## ordered Si$_{0.75}$Ge$_{0.25}$O$_{2}$ (space group C2, No. 5)
hybrid DFT (HSE06) results
calculated width of the largest electronic gap close to E$_{F}$: 6.575 eV
calculated HOMO-LUMO gap: 6.575 eV

## CdMnSe$_{2}$ (space group Cm, No. 8), sulfur atom occupying a selenium lattice site (next to 3 Cd and 1 Mn), 1 of 16 replaced
hybrid DFT (HSE06) results
calculated width of the largest electronic gap close to E$_{F}$: 2.064 eV
calculated HOMO-LUMO gap: 2.064 eV
total magnetization of the cell: 0.000 Bohr magnetons
highest spin magnetic moment among all atomic sites: 4.399 Bohr magnetons

## CuPt-ordered GaAlAs2 (space group R3m), P substituting for As (next to 3 Al and 1 Ga), 1 in 14
HSE06@PBE results
calculated width of the largest electronic gap close to E$_{F}$: 2.010 eV
calculated HOMO-LUMO gap: 2.010 eV

## GeSb$_{2}$SeTe$_{3}$, chlorine atom occupying a selenium lattice site in a sheet, 1 of 4 replaced
DFT (PBEsol) results
calculated width of the largest electronic gap close to E$_{F}$: 0.682 eV
calculated HOMO-LUMO gap: 0.000 eV

## Li$_{2}$TaSbO$_{6}$ (space group R3, No. 146), hafnium atom occupying a tantalum lattice site, 1 of 4 replaced
DFT-LDA results
calculated width of the largest electronic gap close to E$_{F}$: 3.083 eV
calculated HOMO-LUMO gap: 0.000 eV

## Mg2AlN2I (space group I-4m2), neutral Mg-on-Al antisite, 30-atom cell
DFT (PBEsol) results
calculated width of the largest electronic gap close to E$_{F}$: 2.145 eV
calculated HOMO-LUMO gap: 0.000 eV

## ordered Sc$_{0.25}$Ga$_{0.5}$Al$_{0.25}$N (space group P$\bar{4}$2m, No. 111)
hybrid DFT (HSE06) results
calculated width of the largest electronic gap close to E$_{F}$: 3.884 eV
calculated HOMO-LUMO gap: 3.884 eV

## ordered In$_{0.75}$Ga$_{0.25}$Se$_{0.75}$S$_{0.25}$ (space group P3m1, No. 156), phosphorus atom occupying a selenium lattice site (site 2 of 3), 1 of 12 replaced
PBE0 results
calculated width of the largest electronic gap close to E$_{F}$: 0.626 eV
calculated HOMO-LUMO gap: 0.000 eV

## ordered Ga$_{2}$Sn$_{0.5}$Si$_{0.5}$O$_{5}$ (space group Amm2, No. 38), neutral oxygen monovacancy (site 4 of 6), 48-atom supercell
HSE06@PBE results
calculated width of the largest electronic gap close to E$_{F}$: 2.504 eV
calculated HOMO-LUMO gap: 2.504 eV

## ordered Mg$_{0.5}$Cd$_{0.25}$Zn$_{0.25}$S (space group R3m, No. 160), antimony atom occupying a sulfur lattice site (next to 1 Mg and 3 Zn), 1 of 16 replaced
WC results
remark: doubtful: the moment doesn't fit the electron count, so bands are partly filled on this k-mesh
calculated width of the largest electronic gap close to E$_{F}$: 1.113 eV
calculated HOMO-LUMO gap: 0.000 eV

## MgGeO$_{3}$ (space group C2/m, No. 12), neutral germanium-on-magnesium antisite defect, 30-atom supercell
B3LYP results
remark: doubtful
calculated width of the largest electronic gap close to E$_{F}$: 2.620 eV
lab value: undoped MgGeO3 (Pbca): optical gap = 5.68 eV (polycrystal, 295 K, diffuse reflectance)

## ordered Ge$_{0.4}$Si$_{0.6}$O$_{2}$ (space group C2, No. 5)
DFT (PBE) results
calculated width of the largest electronic gap close to E$_{F}$: 4.414 eV
calculated HOMO-LUMO gap: 4.414 eV

## orthorhombic MgSiN2 (space group Pna21)
DFT (r2SCAN) results
calculated width of the largest electronic gap close to E$_{F}$: 4.802 eV
calculated HOMO-LUMO gap: 4.802 eV
lab value: band gap = 5.6 eV (wurtzite-type superstructure, orthorhombic, powder, X-ray absorption and emission spectroscopy)

## MoSeTe (space group P6$_{3}$mc, No. 186)
rev-vdW-DF2 results
calculated width of the largest electronic gap close to E$_{F}$: 0.639 eV
calculated HOMO-LUMO gap: 0.639 eV

## MgCd$_{2}$SeTe$_{2}$ (space group P3m1, No. 156)
PBE+D3 results
calculated width of the largest electronic gap close to E$_{F}$: 0.894 eV
calculated HOMO-LUMO gap: 0.894 eV

## Sb$_{2}$Se$_{3}$ (space group Pnma, No. 62), neutral selenium-on-antimony antisite defect (5-fold site), 40-atom supercell
PBE+D3(BJ) results
calculated width of the largest electronic gap close to E$_{F}$: 0.273 eV
calculated HOMO-LUMO gap: 0.000 eV
lab value: undoped Sb2Se3 (Pnma): band gap = 1.2 eV (300 K)

## BaPbTi$_{2}$O$_{6}$ (space group Pmm2, No. 25), nitrogen atom occupying an oxygen lattice site (site 4 of 4), N doping level: 16.7%
hybrid DFT (HSE06) results
remark: doubtful
calculated width of the largest electronic gap close to E$_{F}$: 0.308 eV

## ordered Sc$_{0.5}$In$_{0.5}$N (space group I4$_{1}$/amd, No. 141)
DFT-LDA results
calculated width of the largest electronic gap close to E$_{F}$: 1.562 eV
calculated HOMO-LUMO gap: 1.562 eV

## InGa3Al2N6 (space group P3m1), neutral Al-on-Ga antisite (site 1 of 3), 36-atom cell
HSE06@PBE results
calculated width of the largest electronic gap close to E$_{F}$: 2.149 eV
calculated HOMO-LUMO gap: 2.149 eV

## ordered AlSe$_{0.5}$S$_{0.5}$ (space group P$\bar{6}$m2, No. 187)
DFT-LDA results
calculated width of the largest electronic gap close to E$_{F}$: 1.162 eV
calculated HOMO-LUMO gap: 1.162 eV

## WSeS (space group P$\bar{3}$m1, No. 164)
HSE06@PBE results
calculated width of the largest electronic gap close to E$_{F}$: 1.241 eV
calculated HOMO-LUMO gap: 1.241 eV
lab value: WSeS (P3m1): optical gap = 1.89 eV (film, 1 layer, 4 K, reflectance contrast and photoluminescence)

## Li6SbAs (space group R-3m), neutral As vacancy, 32-atom cell
DFT (r2SCAN) results
remark: doubtful
calculated width of the largest electronic gap close to E$_{F}$: 0.269 eV

## ordered W$_{0.5}$Mo$_{0.5}$SSe (space group P3m1, No. 156), chromium atom occupying a tungsten lattice site, 1 of 4 replaced
GFN1-xTB (tight binding) results
calculated width of the largest electronic gap close to E$_{F}$: 0.711 eV
calculated HOMO-LUMO gap: 0.711 eV
lab value: W0.5Mo0.5SSe (alloy, P63/mmc): optical gap = 1.74 eV (nanostructure, UV-Vis absorbance)

## Sr$_{2}$SbF (space group P4/mmm, No. 123)
WC results
calculated width of the largest electronic gap close to E$_{F}$: 0.216 eV
calculated HOMO-LUMO gap: 0.216 eV

## In2Ga2S3Se (space group P3m1)
DFT-LDA results
calculated width of the largest electronic gap close to E$_{F}$: 0.549 eV
calculated HOMO-LUMO gap: 0.549 eV

## LuScSi$_{2}$O$_{7}$ (space group C2, No. 5), phosphorus atom occupying an oxygen lattice site (site 3 of 4), 1 of 21 replaced
hybrid DFT (HSE06) results
calculated width of the largest electronic gap close to E$_{F}$: 2.817 eV
calculated HOMO-LUMO gap: 2.192 eV
total magnetization of the cell: 1 Bohr magnetons
highest spin magnetic moment among all atomic sites: 0.320 Bohr magnetons

## GeBi3SbTe7 (space group P3m1)
HSE06@PBE results
calculated width of the largest electronic gap close to E$_{F}$: 0.528 eV
calculated HOMO-LUMO gap: 0.528 eV

## GaAlPSb (space group Pmm2), neutral Sb-on-Ga antisite, 32-atom cell
HSE06@PBE results
calculated width of the largest electronic gap close to E$_{F}$: 0.480 eV
calculated HOMO-LUMO gap: 0.480 eV

## Ga$_{3}$PAsSb (space group Imm2, No. 44), neutral antimony interstitial, 30-atom supercell
DFT (PBEsol) results
calculated width of the largest electronic gap close to E$_{F}$: 0.211 eV
calculated HOMO-LUMO gap: 0.000 eV

## ordered Sn$_{0.3}$Ge$_{0.4}$Si$_{0.3}$ (space group Cm, No. 8)
HSEsol results
calculated width of the largest electronic gap close to E$_{F}$: 0.808 eV
calculated HOMO-LUMO gap: 0.808 eV

## CdZn$_{5}$O$_{6}$ (space group P3m1, No. 156), magnesium atom occupying a zinc lattice site (site 3 of 5), Mg doping level: 5%
DFT-LDA results
calculated width of the largest electronic gap close to E$_{F}$: 0.268 eV
calculated HOMO-LUMO gap: 0.268 eV

## GaAlO$_{3}$ (space group R$\bar{3}$, No. 148), neutral gallium monovacancy, 40-atom supercell
DFT (PBE) results
calculated width of the largest electronic gap close to E$_{F}$: 3.831 eV
calculated HOMO-LUMO gap: 0.000 eV
lab value: GaAlO3 (alloy, R-3c): band gap = 6.45 eV (film, XPS energy-loss onset)